Computed values

TiMoSi4 (space group F222), (110)-oriented surface, thickness t = 6.0 Å
functional: GGA-PBEsol
calculated bandgap: 0.00 eV

tetradymite-type Sb2SeTe2, two-dimensional crystal, 2-layer-thick film
functional: DFT-LDA
calculated bandgap: 0.38 eV
experiment: bulk Sb2SeTe2 (R-3m): band gap 0.34 eV (296 K, optical transmission)

lead metastannate (space group Cmcm), (110)-oriented surface, thickness t = 9.3 Å
functional: r²SCAN
calculated bandgap: 2.10 eV
experiment: bulk PbSnO3 (Fd-3m): band gap 2.8 eV (powder, UV-vis diffuse reflectance)

rock-salt lithium chloride (space group Fm-3m)
functional: HSE06+D3(BJ)
calculated bandgap: 8.00 eV
experiment: band gap 9.5 eV (rock-salt, approximate)

wurtzite ZnTe (space group P63mc), (10-10) surface, 14.8 Å film
functional: HSE06@PBE
calculated bandgap: 2.48 eV
experiment: ZnTe (P63mc): band gap 2.3 eV (nanostructure, micro-photoluminescence of single nanowires at room temperature)

PtNiSi2 (space group Pmc2_1)
functional: r²SCAN+rVV10
calculated bandgap: 0.00 eV

zirconium monosulfide (space group P4/nmm), (001)-oriented surface, thickness t = 21.4 Å
functional: DFT-LDA
calculated bandgap: 0.00 eV
experiment: bulk ZrS (NaCl type, Fm-3m): band gap 0 eV (a metal, no gap)

α-potassium hydrogen fluoride
functional: r²SCAN
calculated bandgap: 8.01 eV

Ge2TeSe (space group Pmc2_1), two-dimensional crystal, 1-layer slab
functional: GLLB-SC
calculated bandgap: 1.35 eV

α-germanium(II) selenide (space group Pnma), two-dimensional crystal, 4-layer-thick film
functional: SCAN
calculated bandgap: 0.96 eV
experiment: GeSe (Pnma): band gap 1.26 eV (nanostructure, 4 layers, diffuse reflectance)

antifluorite sodium monoxide
functional: PBE0@PBE
calculated bandgap: 4.18 eV

Pd2In3 (space group P-3m1), (0001)-oriented surface, thickness t = 5.6 Å
functional: GGA-PBE
calculated bandgap: 0.00 eV